Simulation summary

According to r²SCAN, the yttrium titanium boride Y2Ti3B2 (P2/c) has a largest atomic moment of 0.99 μB, a magnetisation of 0.01 T and a size of the spin polarisation at Fermi level of 7 %.

According to HSE06, Y5AsP3 (R3m) has a formation energy of -1.60 eV per atom.

According to r²SCAN, BaTaAg (P-3m1) (remark: the magnetic order is undecided) has a largest atomic moment of 0.28 μB, a magnetisation of 0.01 T, a size of the spin polarisation at Fermi level of 1 % and a lead of parallel spins over the best other order of 1 meV per magnetic atom.

At the r²SCAN+U level, CaYNiFeO6 (Pc) shows a formation energy of -2.37 eV per atom.

According to r²SCAN+rVV10, GaNbSbO5 (C2/c) has a volume of 12.8 Å³ per atom.

At the r²SCAN level, BaSc2Sn3 (C2/m) (remark: the magnetic order is undecided) shows a largest atomic moment of 0.20 μB, a magnetisation of 0.00 T, a size of the spin polarisation at Fermi level of 0.00 % and a lead of parallel spins over the best other order of -1 meV per magnetic atom.

According to r²SCAN, Ba2Ru2ZnSb4 (Cmcm) has a volume of 25.9 Å³ per atom.

According to r²SCAN, a (1 0 2)-oriented ordered Mg0.25Hg0.25Zn0.5S surface (I-4) has a surface energy of 0.49 J/m².

At the r²SCAN level, YNiRuIrPdZn (P21/c) shows a volume of 15.7 Å³ per atom.

According to r²SCAN+rVV10, the cobalt gallium tantalum sulfide CoGaTaS5 (P3m1) has a density of 5.51 g/cm³, an energy above competing phases of 149 meV/atom, a cohesive energy of 4.70 eV/atom and a states at Fermi level of 0.38 per eV per atom.

According to r²SCAN, the magnesium vanadium sulfide Mg2V3S5 (P-3m1) has a formation energy of -1.43 eV per atom.

According to r²SCAN, Ti4Mn intermetallic (P213) has a density of 4.91 g/cm³, an energy above competing phases of 56 meV/atom, a cohesive energy of 4.39 eV/atom and a states at Fermi level of 1.08 per eV per atom.

According to HSE06, the potassium calcium yttrium telluride K2CaY2Te5 (R3m) has a theoretical least direct gap of 1.77 eV and a theoretical band gap with spin-orbit coupling of 1.05 eV.

According to r²SCAN, the calcium iron iridium germanide Ca2Fe3IrGe4 (P1) has a bulk modulus of 94 GPa.

At the r²SCAN+rVV10 level, Hg2OS (P1) shows a formation energy of -0.52 eV per atom.

According to r²SCAN, ZrCoPd2 intermetallic (Pc) has a volume of 15.1 Å³ per atom.

At the r²SCAN level, HfFe3 intermetallic (R-3m) shows a volume of 13.9 Å³ per atom.

According to r²SCAN+U, LiNi3(PO4)2 (P-1) has a density of 4.74 g/cm³.

At the r²SCAN level, a (0001)-oriented Li2V3AlC28S8 surface (R-3) shows a surface energy of 0.05 J/m².

According to r²SCAN, the lanthanum tungsten oxide La2WO5 (I4/m) has a formation energy of -3.19 eV per atom.

At the r²SCAN+rVV10 level, SrSn2Sb2 (R-3m) shows a formation energy of -0.51 eV per atom.

According to r²SCAN, Mn4Zn5Ga intermetallic (P4/m) has a formation energy of -0.09 eV per atom.

At the HSE06 level, Na4Zr2Ge3O12 (R-3c) shows a volume of 13.9 Å³ per atom. Experiment gives Na4Zr2Ge3O12 (R-3) a volume of 13.77 Å³/atom (diffraction).

According to r²SCAN+rVV10, ordered Ta0.5Nb0.5S2 (Pmma) has a largest atomic moment of 0.46 μB, a magnetisation of 0.00 T and a lead of parallel spins over the best other order of -26 meV per magnetic atom.